Simulation summary

MnZnMgO4 [Imma] | r2SCAN | highest spin moment of any atom 2.930 μB
MnTe [I-4m2] | HSE06 | highest spin moment of any atom 4.395 μB; vs lab value: MnTe (hexagonal NiAs type, P63/mmc): ordered moment = 4.8 μB (for Mn, neutron diffraction)
In2NiO4 [C2] | PBE+U | highest spin moment of any atom 1.770 μB
MnAsO2F2 [C2/c] | r2SCAN | highest spin moment of any atom 3.790 μB
Rb4MgMn3F12 [Im-3m] | r2SCAN | highest spin moment of any atom 4.620 μB
CrSBr, sheet, +2.4% uniaxial strain in its plane, at right angles to a shortest lattice vector, other dimensions held | PBE | highest spin moment of any atom 2.935 μB | strain energy E_s 4.636 meV/atom | uniaxial stress as force per unit width (positive for tension) 2.217 N/m
Li2Ni3F8 [R-3m] | rev-vdW-DF2 | highest spin moment of any atom 1.657 μB
NdAu2Ge2 [I4/mmm] | rSCAN | highest spin moment of any atom 2.918 μB